[rev-vdW-DF2] Ba2LaSbO6 [C2/m]: computed smallest direct gap = 3.995 eV
[HSE] wurtzite BeTe [P63mc], (11-20) surface, 12.0 Å film: computed smallest direct gap = 3.033 eV; vs lab value: bulk BeTe (zinc blende, F-43m): smallest direct gap 4.1 eV (300 K, optical reflection)
[GGA-PBEsol] moganite (SiO2) [C2/c], (001) surface, 10.3 Å film: computed smallest direct gap = 1.926 eV; vs lab value: bulk SiO2 (P42/mnm): optical gap 8.75 eV (single crystal, 290 K, optical absorption threshold)
[revPBE+D3(BJ)] Rb2ClI [P4/mmm], (110) surface, 14.6 Å film: computed smallest direct gap = 4.014 eV
[GGA-PBEsol] NaBiS2 (010) [Fdd2], 8.7 Å thick film: computed smallest direct gap = 0.861 eV; vs lab value: NaBiS2 (alloy, Fm-3m): band gap 1.4 eV (nanostructure, optical absorption)
[PBE+D3(BJ)] ordered Bi2Se2.5Te0.5 [C2/m]: computed smallest direct gap = 0.236 eV
[HSE] Mg2AsCl (11-20) [R3m], 6.5 Å thick film: computed smallest direct gap = 1.317 eV
[PBE0@PBE] CdPbO2 [P4mm], sheet, 4 layers: computed smallest direct gap = 3.611 eV
[HSE] anatase TiO2 [I41/amd]: computed smallest direct gap = 3.897 eV; vs lab value: smallest direct gap 3.98 eV (anatase, experiment quoted from earlier work)
[PBEsol0] GeBi2Te4 [R3m] (remark: doubtful: the step to a band edge, which was taken from another method's bands, may not hold here): computed smallest direct gap = 0.918 eV; vs lab value: GeBi2Te4 (R-3m): band gap 0.18 eV
[HSE06@PBE] Cd2ZnSTe2 (11-20) [P3m1], 6.5 Å thick film: computed smallest direct gap = 2.370 eV
[HSE] Bi2Te3 [R-3m], two-dimensional crystal, layer count 3: computed smallest direct gap = 0.760 eV; vs lab value: bulk Bi2Te3 (R-3m): smallest direct gap 0.18 eV
[B3LYP] NaBaP [P-62m], (10-10) surface, 13.6 Å film: computed smallest direct gap = 1.454 eV
[PBE0@PBE] InTe [R3m]: computed smallest direct gap = 1.171 eV; vs lab value: InTe (I4/mcm): band gap 0.22 eV (polycrystal, optical absorption)
[HSE06@PBE] GaBAsSb [R3m], (11-20) surface, 7.6 Å film: computed smallest direct gap = 1.585 eV
[optB88-vdW] CdSnSb2 (11-20) [P3m1], 4.6 Å thick film: computed smallest direct gap = 0.904 eV